Task: estimate the PET-MAD-S 1.6 (machine-learned potential) result for B1 YN.
Answer: volume 14.8 Å^3/atom
Experiment gives it a volume of 14.65 Å³/atom (diffraction).

Task: estimate the PBE result for Li<sub>18</sub>Si<sub>7</sub>Ge (P3m1).
Answer: volume 15.2 Å^3/atom

Q: What does MACE-MPA-0+D3(BJ) (machine-learned potential) give for Si<sub>3</sub>GeO<sub>8</sub> (P3)?
A: The volume is 16.2 Å^3/atom.

Task: estimate the PBE result for Ru2IrAg (Pmmm).
Answer: volume 14.9 Å^3/atom

Q: What does PET-MAD-S 1.6 (machine-learned potential) give for RhWO2S2 (Cmmm)?
A: The volume is 14.2 Å^3/atom.

Q: What does PBEsol give for PtPdNi2Ge4 (Pm)?
A: The volume is 14.6 Å^3/atom.

Task: estimate the PBEsol result for Ge3SnSi2N8 (Pm).
Answer: volume 12.4 Å^3/atom

Q: What does LDA give for Ag3AsO4 (P-43n)?
A: The volume is 13.6 Å^3/atom.
In the lab, it shows a volume of 14.31 Å³/atom (diffraction).

Q: What does LDA give for Se2SiO6 (P21/c)?
A: The volume is 12.3 Å^3/atom.

Q: What does optB88-vdW give for AlGa<sub>4</sub>As<sub>5</sub> (Imm2)?
A: The volume is 24.0 Å^3/atom.

Task: estimate the CHGNet 0.3.0 (machine-learned potential) result for zinc-blende CdS (F-43m).
Answer: volume 26.2 Å^3/atom
In experiments on it, the volume is 24.81 Å³/atom (diffraction).

Q: What does optB88-vdW give for cubic antiperovskite Ca<sub>3</sub>NSb?
A: The volume is 23.0 Å^3/atom.
Measurements on it find a volume of 22.87 Å³/atom (diffraction).